GGA-PBEsol gives NbSiAs in P4/nmm, No. 129 a lattice constant a of 3.475 Å, a lattice constant c of 7.876 Å, a density of 6.840 g/cm³, a mean distance to the nearest neighbour of 2.595 Å and a shortest distance between two atoms of 2.457 Å. In experiments on NbSiAs (P4/nmm), a = 3.491, c = 7.899 Å (diffraction).
GGA-PBE gives the (110) surface plane of zinc-blende AlN (6.2 Å film) a mean distance to the nearest neighbour of 1.838 Å, a distance between the film's outermost nuclei of 4.664 Å and a shortest distance between two atoms of 1.800 Å.
r2SCAN+rVV10 gives the point defect Mn_Zr in B2 RuZr in Pm-3m, No. 221 (1 in 16) a density of states within about 0.4 eV of the Fermi level of 0.278 states/eV per atom, a spin polarisation near the Fermi level of 6.33 %, a net spin moment of the cell of 4.752 μB and a largest spin moment on one atom of 4.152 μB.
r²SCAN predicts that TiNbInC in P-6m2 has a density of states within about 0.2 eV of the Fermi level of 0.354 states/eV per atom.
GGA-PBEsol predicts that the (110) surface plane of zinc-blende SnC (5.4 Å film, hydrogen-capped) has an ionization potential of 4.66 eV.
GGA-PBE gives ordered Al0.25Ga0.75As in Cm, No. 8 a lattice constant a of 7.032 Å, a lattice constant b of 4.066 Å, a lattice constant c of 13.46 Å, a density of 4.696 g/cm³, a mean distance to the nearest neighbour of 2.485 Å and a mean distance from Al to its 4 nearest neighbours of 2.482 Å.
DFT-LDA gives the neutral point defect V_O in Sn2Rb2O3 in R-3m, No. 166 (28-atom cell, from the pure elements) (remark: doubtful: it includes the strain energy of another functional's geometry) a formation energy of 4.34 eV.
DFT-LDA predicts that a (001) slab of CuAl2 (about 13 Å thick ({111} on the underlying cubic axes), with Ni for the outermost Cu) has a calculated band gap of 0.00 eV.
GGA-PBE gives the (001) surface plane of rock-salt ZrN in Fm-3m, No. 225 (11.5 Å film) a density of states within about 0.2 eV of the Fermi level of 0.353 states/eV per atom.
PET-OMAD-S (machine-learned potential) predicts that the (10-10) surface plane of hexagonal CdTe (11.9 Å film) has a surface energy of 0.23 J/m2.
optB86b-vdW predicts that a 2D sheet of InS in P6_3/mmc, No. 194 (1 layer) has an ionization potential of 6.56 eV.
GGA-PBE predicts that the (100) surface plane of ThCr2Si2-type Co2ScSi2 (5.6 Å film) has a work function of 4.46 eV.
DFT-LDA gives the (11-20) surface of 9R-ZnS in R3m (7.5 Å film) a surface energy of 0.62 J/m2.
GFN1-xTB (tight binding) gives the point defect F_S in WNbS2Se2 in P-6m2, No. 187 (1 in 8) (remark: doubtful: it relaxed to a cell whose proportions differ from the given one's by over 8%) a density of states within about 0.4 eV of the Fermi level of 0.511 states/eV per atom.
PBE+D3 gives the neutral point defect V_Cs (site 1 of 2) in Mg2Cs2Br3I3 in P-6m2, No. 187 (30-atom cell) (remark: doubtful) a net spin moment of the cell of 0.000 μB and a largest spin moment on one atom of 0.000 μB.
GGA-PBE predicts that the (10-10) surface plane of breithauptite (NiSb) in P6_3/mmc, No. 194 (6.9 Å film) has a mean distance to the nearest neighbour of 2.540 Å, a distance between the film's outermost nuclei of 5.537 Å and a shortest distance between two atoms of 2.496 Å.